First-principles data

## V5Pd (P4/mmm), +0.8% biaxial strain in the (001) plane
DFT (PBEsol) results
volume: 13 Å3/atom

## CuMnO2 (P-1)
PET-OMat-S (machine-learned potential) results
volume: 12 Å3/atom
lab value: CuMnO2 (C2/m): volume 11.38 Å³/atom (diffraction)

## Ca3RhCu (P2_1/m), -0.8% biaxial strain parallel to (100)
r2SCAN meta-GGA results
volume: 25 Å3/atom

## C2As4O4Se3 (C2/c)
r²SCAN+D3(BJ) results
volume: 21 Å3/atom

## IrRhZnAl (P-43m)
DFT (PBEsol) results
volume: 13 Å3/atom

## CoNi3Se4 (P-43m), -1% biaxial strain parallel to (110)
MACE-MPA-0 (machine-learned potential) results
volume: 19 Å3/atom

## MAX-phase V2GaC
MACE-MPA-0 (machine-learned potential) results
volume: 12 Å3/atom

## Hf2SnGeO8 (Cmmm)
vdW-DF results
volume: 12 Å3/atom

## NbWRu2Ni4Si10 (C2)
r2SCAN meta-GGA results
volume: 14 Å3/atom

## RuRhAl (Cmcm)
DFT (PBEsol) results
volume: 14 Å3/atom

## Tl3AsS3 (R3m)
vdW-DF-cx results
volume: 26 Å3/atom
lab value: volume 26.41 Å³/atom (diffraction)

## iodine pentafluoride (Cmc2_1), at 1 GPa
rev-vdW-DF2 results
volume: 15 Å3/atom
lab value: IF5 (C2/c) at ambient pressure: volume 15.91 Å³/atom (diffraction)

## B2 PdCu (Pm-3m)
HSE06 hybrid DFT results
volume: 14 Å3/atom
lab value: volume 13.34 Å³/atom (diffraction)

## CuO2F (C2221)
SCAN+rVV10 results
volume: 10 Å3/atom

## Na2Li2SrP2 (R-3m)
DFT-LDA results
volume: 20 Å3/atom

## YSc2GaN4 (Cm)
PET-OMat-S (machine-learned potential) results
volume: 12 Å3/atom

## NbRu5PtAl5 (I-4m2)
MS0 results
volume: 14 Å3/atom

## Rb4CuAgP2 (C2/m), C2/m ordering, 33% unlike pairs
DFT (PBEsol) results
volume: 29 Å3/atom

## LiLuS2 (R-3m)
TM results
volume: 19 Å3/atom

## Sr2OTe (P4/nmm), at 8 GPa
HSE06 hybrid DFT results
volume: 24 Å3/atom

## CrPt4 (P-1), -1.2% biaxial strain parallel to (100)
MACE-MPA-0 (machine-learned potential) results
volume: 15 Å3/atom

## Pb3Si13 (R3m), at 2 GPa
DFT (PBEsol) results
volume: 22 Å3/atom

## C18H12F4 (P-1)
HSE06+D3 results
volume: 10 Å3/atom
lab value: volume 10.41 Å³/atom (183 K, diffraction)

## pyrite-type platinum pernitride
PET-MAD-S 1.6 (machine-learned potential) results
volume: 9 Å3/atom

## Ag6AsPO8 (R3), -1.5% biaxial strain parallel to (10-10)
r2SCAN meta-GGA results
volume: 14 Å3/atom

## InGa3P2As2 (R3m)
PET-OMAD-S (machine-learned potential) results
volume: 23 Å3/atom

## Pd2CuPb (Pmmn)
DFT (PBEsol) results
volume: 16 Å3/atom

## VCoGe2 (P4/nmm), -0.5% biaxial strain parallel to (001)
HISS results
volume: 13 Å3/atom

## Ca3Al2In4 (C2/m)
HSE06 hybrid DFT results
remark: doubtful: this method may have relaxed the cell to another structure than the given one
volume: 26 Å3/atom

## LaNi (P63/mmc)
HSE06 hybrid DFT results
volume: 23 Å3/atom

## Sr2ZrPt3Sb4 (P-4m2), +1.2% biaxial strain in the (001) plane
DFT (PBEsol) results
volume: 24 Å3/atom

## Ti5TaRu6 (Cmmm), -1% biaxial strain parallel to (100)
r2SCAN meta-GGA results
volume: 15 Å3/atom